First-principles data

When CdS (F-43m, cubic) (at the lattice parameters of CdSe) is calculated with PET-OMAD-S (machine-learned potential), the G_H is 19.04 GPa, the VRH-averaged elastic modulus E is 47.82 GPa, the elastic modulus C11 is 49.09 GPa, the elastic modulus C12 is 24.45 GPa, the elastic modulus C44 is 25.48 GPa and the ν_VRH is 0.256. In the lab, unstrained CdS (P63mc) shows a shear modulus of 15 GPa, a Young's modulus of 45 GPa and a Poisson's ratio of 0.364 (isotropic average of measured elastic constants).
We ran MACE-MPA-0 (machine-learned potential) on TaNb4C5 (C2/m) and found that its G_H is 185.6 GPa, its VRH-averaged elastic modulus E is 471.7 GPa, its ν_VRH is 0.271, its longitudinal sound velocity v_l (polycrystalline) is 8.127 km s⁻¹, its transverse wave speed c_T in a polycrystalline solid is 4.557 km s⁻¹ and its Debye temperature from elastic constants is 671.3 K.
We ran DFT (PBE) on MgCdSe2 (R3m) and found that its G_H is 15.50 GPa, its VRH-averaged elastic modulus E is 41.72 GPa, its elastic modulus C11 is 70.83 GPa, its elastic modulus C12 is 35.06 GPa and its elastic modulus C13 is 30.00 GPa.
When OsS2 (Pa-3) (on the lattice of FeS2) is calculated with DFT (PBE), the G_H is 174.9 GPa, the VRH-averaged elastic modulus E is 452.8 GPa, the elastic modulus C11 is 710.2 GPa, the elastic modulus C12 is 194.8 GPa, the elastic modulus C44 is 134.3 GPa and the ν_VRH is 0.294.
When AuPd3 (Pm-3m, cubic) (at the lattice parameters of AuAg3) is calculated with PET-OMAD-S (machine-learned potential), the G_H is 25.32 GPa, the VRH-averaged elastic modulus E is 70.78 GPa, the elastic modulus C11 is 133.9 GPa, the elastic modulus C12 is 105.9 GPa and the elastic modulus C44 is 37.61 GPa.
We ran Tersoff (force field) on zincblende SiGe and found that its G_H is 56.96 GPa, its VRH-averaged elastic modulus E is 140.1 GPa and its energy relative to the Cm phase is 2.21 meV per atom.
When MoSn2 (P6422, hexagonal) is calculated with MACE-MPA-0 (machine-learned potential), the G_H is 50.06 GPa, the VRH-averaged elastic modulus E is 127.8 GPa, the elastic modulus C11 is 140.8 GPa, the elastic modulus C12 is 43.66 GPa, the elastic modulus C13 is 74.13 GPa and the elastic modulus C33 is 234.7 GPa.
We ran SevenNet-l3i5 (machine-learned potential) on MnFePtNi (Pmmm, orthorhombic) and found that its G_H is 55.11 GPa and its VRH-averaged elastic modulus E is 148.0 GPa.
We ran SevenNet-0 (machine-learned potential) on HfGe2SiO8 (Pmmm) and found that its G_H is 112.5 GPa, its VRH-averaged elastic modulus E is 288.3 GPa, its ν_VRH is 0.282, its longitudinal sound velocity v_l (polycrystalline) is 7.508 km s⁻¹, its transverse wave speed c_T in a polycrystalline solid is 4.138 km s⁻¹ and its Debye temperature from elastic constants is 634.9 K.
When Ba2SrHf3O9 (P4/mmm, tetragonal) is calculated with MACE-MPA-0 (machine-learned potential), the G_H is 97.21 GPa, the VRH-averaged elastic modulus E is 242.7 GPa, the elastic modulus C11 is 311.4 GPa, the elastic modulus C12 is 87.05 GPa, the elastic modulus C13 is 85.21 GPa and the elastic modulus C33 is 310.0 GPa.
We ran PET-OMAD-S (machine-learned potential) on YH2Cl (P6/mmm) and found that its G_H is 26.19 GPa, its VRH-averaged elastic modulus E is 68.77 GPa, its elastic modulus C11 is 127.4 GPa, its elastic modulus C12 is 21.76 GPa, its elastic modulus C13 is 6.76 GPa and its elastic modulus C33 is 243.1 GPa.
We ran CHGNet 0.3.0 (machine-learned potential) on Pd (Fm-3m, cubic) and found that its G_H is 30.60 GPa, its VRH-averaged elastic modulus E is 86.33 GPa, its elastic modulus C11 is 182.9 GPa, its elastic modulus C12 is 150.3 GPa, its elastic modulus C44 is 46.56 GPa and its ν_VRH is 0.411. Experimentally, it has a shear modulus of 44.1 GPa (polycrystal, 293 K), a Young's modulus of 124 GPa (in tension), a C11 of 227 GPa (fcc, 300 K), a C12 of 173 GPa (single crystal, 298 K), a C44 of 71.2 GPa (fcc, 0 K) and a Poisson's ratio of 0.39 (fcc).
When zincblende SnGe is calculated with DFT (PBE), the G_H is 29.08 GPa, the VRH-averaged elastic modulus E is 71.96 GPa, the energy relative to wurtzite is -16.62 meV per atom, the ν_VRH is 0.237, the empirical Vickers hardness estimate is 4.392 GPa and the longitudinal sound velocity v_l (polycrystalline) is 3.992 km s⁻¹.
We ran PET-OMAD-S (machine-learned potential) on BeGeBi2 (P3m1, trigonal) and found that its G_H is 21.24 GPa, its VRH-averaged elastic modulus E is 55.11 GPa, its elastic modulus C11 is 75.80 GPa, its elastic modulus C12 is 34.08 GPa, its elastic modulus C13 is 24.07 GPa and its elastic modulus C33 is 92.19 GPa.
When FeCo7 (Cmm2, orthorhombic) is calculated with EAM (force field), the G_H is 60.22 GPa, the VRH-averaged elastic modulus E is 162.7 GPa, the ν_VRH is 0.350, the longitudinal sound velocity v_l (polycrystalline) is 5.479 km s⁻¹, the transverse wave speed c_T in a polycrystalline solid is 2.629 km s⁻¹ and the Debye temperature from elastic constants is 393.8 K.
When ScGaAl2O6 (R3) is calculated with SevenNet-l3i5 (machine-learned potential), the G_H is 100.2 GPa, the VRH-averaged elastic modulus E is 257.4 GPa, the elastic modulus C11 is 369.8 GPa, the elastic modulus C12 is 163.5 GPa, the elastic modulus C13 is 108.8 GPa and the elastic modulus C33 is 312.6 GPa.
We ran PET-OMAD-S (machine-learned potential) on Ta3VC4 (Pmmm) and found that its G_H is 167.1 GPa, its VRH-averaged elastic modulus E is 423.0 GPa, its ν_VRH is 0.266, its longitudinal sound velocity v_l (polycrystalline) is 6.417 km s⁻¹, its transverse wave speed c_T in a polycrystalline solid is 3.625 km s⁻¹ and its Debye temperature from elastic constants is 548.6 K.
We ran DFT (PBE) on zincblende GaAs (F-43m, cubic) and found that its G_H is 39.74 GPa, its VRH-averaged elastic modulus E is 98.41 GPa, its elastic modulus C11 is 100.2 GPa, its elastic modulus C12 is 43.89 GPa, its elastic modulus C44 is 50.06 GPa and its ν_VRH is 0.238. When GaAs (F-43m) is measured, the shear modulus is 46.6 GPa, the Young's modulus is 119 GPa (single crystal), the C11 is 118.8 GPa (zinc blende), the C12 is 53.4 GPa (cubic, 298 K), the C44 is 59.4 GPa (at room temperature, on a single crystal) and the Poisson's ratio is 0.29 (sphalerite).
When Al3Sb2As (I-4m2, tetragonal) is calculated with PET-OMat-S (machine-learned potential), the G_H is 31.34 GPa, the VRH-averaged elastic modulus E is 78.71 GPa, the elastic modulus C11 is 101.1 GPa, the elastic modulus C12 is 21.17 GPa, the elastic modulus C13 is 39.05 GPa and the elastic modulus C33 is 82.22 GPa.
When NaBr (Fm-3m, cubic) (at the lattice parameters of AgBr) is calculated with MACE-MPA-0 (machine-learned potential), the G_H is 15.18 GPa, the VRH-averaged elastic modulus E is 38.96 GPa, the elastic modulus C11 is 62.85 GPa, the elastic modulus C12 is 13.45 GPa, the elastic modulus C44 is 10.84 GPa and the ν_VRH is 0.283. Experimentally, unstrained NaBr (Fm-3m) has a shear modulus of 11.4 GPa, a Young's modulus of 30 GPa (polycrystal, 298 K), a C12 of 10.01 GPa (300 K) and a Poisson's ratio of 0.26. Experimentally, unstrained NaBr (cubic, Fm-3m) has a C11 of 40 GPa (single crystal, 298 K). Experimentally, unstrained NaBr (rock-salt, Fm-3m) has a C44 of 9.7 GPa (single crystal, 293 K).
We ran DFT (LDA) on B1 InN and found that its G_H is 108.3 GPa, its VRH-averaged elastic modulus E is 271.8 GPa, its elastic modulus C11 is 302.2 GPa, its elastic modulus C12 is 125.8 GPa and its elastic modulus C44 is 124.3 GPa.
When hexagonal GeO2 is calculated with rigid-ion Morse (force field), the G_H is 21.42 GPa, the VRH-averaged elastic modulus E is 37.31 GPa, the elastic modulus C11 is 49.60 GPa, the elastic modulus C12 is -11.03 GPa, the elastic modulus C13 is -6.17 GPa and the elastic modulus C33 is 36.95 GPa. In the lab, it shows a C11 of 68.1 GPa (single crystal, Brillouin scattering), a C12 of 25.1 GPa (single crystal, Brillouin scattering), a C13 of 32 GPa (single crystal, Brillouin scattering) and a C33 of 118 GPa (single crystal, Brillouin scattering). In the lab, GeO2 (amorphous, vitreous) shows a Young's modulus of 43.3 GPa (298 K). In the lab, GeO2 (tetragonal, P42/mnm) shows a shear modulus of 150 GPa (isotropic average).
When AlIn2GaO6 (R3, rhombohedral) is calculated with DFT (PBE), the G_H is 76.32 GPa, the VRH-averaged elastic modulus E is 200.1 GPa, the elastic modulus C11 is 311.8 GPa, the elastic modulus C12 is 151.6 GPa and the elastic modulus C13 is 104.5 GPa.
When NaSrIn3P4 (P-43m, cubic) is calculated with PET-OMAD-S+D3(BJ) (machine-learned potential), the G_H is 12.81 GPa, the VRH-averaged elastic modulus E is 35.59 GPa, the elastic modulus C11 is 76.63 GPa, the elastic modulus C12 is 41.76 GPa, the elastic modulus C44 is 10.41 GPa and the ν_VRH is 0.389.
We ran PET-OMAD-S (machine-learned potential) on SrScB4C4 (P4/m, tetragonal) and found that its G_H is 102.5 GPa, its VRH-averaged elastic modulus E is 252.8 GPa, its elastic modulus C11 is 470.7 GPa, its elastic modulus C12 is 203.4 GPa, its elastic modulus C13 is 34.70 GPa and its elastic modulus C33 is 177.0 GPa.
We ran SevenNet-l3i5 (machine-learned potential) on Zn3SeTe2 (P63mc, hexagonal) and found that its G_H is 19.59 GPa, its VRH-averaged elastic modulus E is 51.64 GPa, its elastic modulus C11 is 74.03 GPa, its elastic modulus C12 is 38.71 GPa, its elastic modulus C13 is 27.71 GPa and its elastic modulus C33 is 89.41 GPa.
We ran GFN1-xTB (tight binding) on zinc-blende GaP (F-43m) and found that its G_H is 39.55 GPa, its VRH-averaged elastic modulus E is 99.54 GPa, its elastic modulus C11 is 105.5 GPa, its elastic modulus C12 is 50.17 GPa, its elastic modulus C44 is 50.25 GPa and its ν_VRH is 0.258. As measured, it has a shear modulus of 56.5 GPa, a Young's modulus of 139 GPa (polycrystal, 298 K), a C11 of 140.5 GPa (quoted from Yogurtcu et al. 1981), a C12 of 63 GPa (zincblende), a C44 of 70.33 GPa (single crystal, 300 K) and a Poisson's ratio of 0.31 (single crystal).
When Ga6Al2NP7 (Pm, monoclinic) is calculated with GFN1-xTB (tight binding), the G_H is 38.57 GPa, the VRH-averaged elastic modulus E is 97.80 GPa, the ν_VRH is 0.268, the empirical Vickers hardness estimate is 5.824 GPa, the longitudinal sound velocity v_l (polycrystalline) is 5.914 km s⁻¹ and the transverse wave speed c_T in a polycrystalline solid is 3.330 km s⁻¹.
We ran PET-MAD-S 1.6 (machine-learned potential) on Ga4Al2As5Sb (Pm, monoclinic) and found that its G_H is 37.34 GPa and its VRH-averaged elastic modulus E is 93.13 GPa.
We ran PET-MAD-S 1.6 (machine-learned potential) on GeMoS4 (Imma, orthorhombic) and found that its G_H is 34.93 GPa, its VRH-averaged elastic modulus E is 86.06 GPa, its ν_VRH is 0.232, its longitudinal sound velocity v_l (polycrystalline) is 4.932 km s⁻¹, its transverse wave speed c_T in a polycrystalline solid is 2.914 km s⁻¹ and its Debye temperature from elastic constants is 354.2 K.
We ran SevenNet-l3i5 (machine-learned potential) on Ti2TaCo3 (P4/mmm, tetragonal) and found that its G_H is 17.78 GPa, its VRH-averaged elastic modulus E is 51.50 GPa, its elastic modulus C11 is 181.3 GPa, its elastic modulus C12 is 161.3 GPa, its elastic modulus C13 is 156.3 GPa and its elastic modulus C33 is 187.0 GPa.
When Cd3SSe2 (I-4m2, tetragonal) is calculated with DFT (PBE), the G_H is 15.54 GPa, the VRH-averaged elastic modulus E is 42.07 GPa, the elastic modulus C11 is 74.07 GPa, the elastic modulus C12 is 28.04 GPa and the elastic modulus C13 is 41.80 GPa.